DFT results

Crystal & Space group & System & Method & Remark & Result & measured \\
\hline
Y$_5$SiTe$_5$ & No. 12 & - & r2SCAN+rVV10 & - & rigidity modulus 35 GPa; E 87 GPa & - \\
MgHg$_4$Te$_5$ & No. 119 & - & DFT-r2SCAN & - & V/N 35.0 A^3/atom & - \\
Ta$_4$NiGa & No. 97 & - & DFT-r2SCAN & - & magnetization M 0.00 μB per atom & - \\
1T-TaS$_2$(0001) & - & - & r2SCAN+D4 & - & E$_{surf}$ 0.15 J/m2 & - \\
K$_2$Ni$_{12}$As$_7$ & No. 174 & - & DFT-r2SCAN & - & rigidity modulus 42 GPa; E 113 GPa & - \\
Pb$_3$ZrTi$_2$O$_9$ & No. 25 & - & the study of doping limits (r2SCAN, against HSE06's band edges) & - & n-type doping limit below the conduction band minimum 0.94 eV; VBM-referenced Fermi energy at the hole-doping limit 0.74 eV & - \\
PbSi15F64 & P-43m & - & DFT-HSE06 & - & calculated E$_g$ 5.48 eV & - \\
Th$_4$Ge$_3$N$_2$ & No. 12 & - & DFT-r2SCAN & - & theoretical density 8.99 g/cm³; decomposition energy (negative if stable) 41 meV per atom; atomization energy per atom 6.24 eV/atom; DOS at the Fermi level 0.12 per eV per atom & - \\
Ni$_{23}$B$_6$ & No. 225 & - & DFT-r2SCAN & - & formation energy -0.17 eV/atom & - \\
Y$_3$Ni$_2$Zn$_9$ & No. 71 & - & DFT-r2SCAN & - & theoretical density 6.89 g/cm³; decomposition energy (negative if stable) 35 meV per atom; atomization energy per atom 2.87 eV/atom; DOS at the Fermi level 0.59 per eV per atom & - \\
Li$_2$HfI$_6$ & No. 148 & - & DFT-HSE06 & - & calculated E$_g$^dir 3.16 eV & - \\
Lu$_{24}$Cu$_7$MnO$_{48}$ & No. 2 & - & r2SCAN+U & - & formation energy -3.15 eV/atom & - \\
Ta$_2$CF$_2$ & No. 164 & - & DFT-r2SCAN & - & V/N 12.6 A^3/atom & - \\
NaErP2S6 & P-1 & - & DFT-HSE06 & 4f levels left out & calculated E$_g$ 3.54 eV & - \\
ScTeSe & Cmcm & - & r2SCAN+rVV10 & - & theoretical density 5.24 g/cm³; decomposition energy (negative if stable) 67 meV per atom; atomization energy per atom 4.55 eV/atom; DOS at the Fermi level 0.20 per eV per atom & - \\
NaBiTe$_2$ & No. 166 & - & RPA on RPBE's orbitals, for r2SCAN+rVV10's lowest face & - & RPA surface energy 0.32 J/m2 & - \\
Sr$_8$Cu$_4$Mn$_6$O$_{15}$S$_4$ & No. 12 & - & r2SCAN+rVV10 & the magnetic order is undecided & magnetization M 0.20 μB per atom & - \\
GeNbTe$_6$ & No. 12 & - & HSE06 with spin-orbit coupling & - & SOC-induced band gap narrowing (HSE06) 0.00 eV & - \\
Li$_5$Ba$_2$Cd$_{12}$ & No. 166 & - & r2SCAN+rVV10 & - & magnetization M 0.00 μB per atom & - \\
Zn4Se3S & R3m & anion: S & the DFT code's r2SCAN & - & ΔE$_{hydrolysis}$ (to H$_2$S) 0.40 eV per H₂O & - \\
SrPbSiO$_4$ & No. 19 & - & DFT-r2SCAN & - & V/N 14.7 A^3/atom & volume 14.49 Å³/atom (293 K, diffraction) \\
Al$_{32}$O & No. 221 & spin-restricted & DFT-r2SCAN & - & theoretical density 2.83 g/cm³; atomization energy per atom 3.63 eV/atom; DOS at the Fermi level 0.383 per eV per atom & - \\
TiGeO4 & Cmmm & - & DFT-r2SCAN & - & rigidity modulus 134 GPa; E 338 GPa & - \\
NiAs-type PdSb & - & - & r2SCAN with the RPA's correction & - & mean formation energy of a set of vacancies (RPA-corrected) 1.14 eV & - \\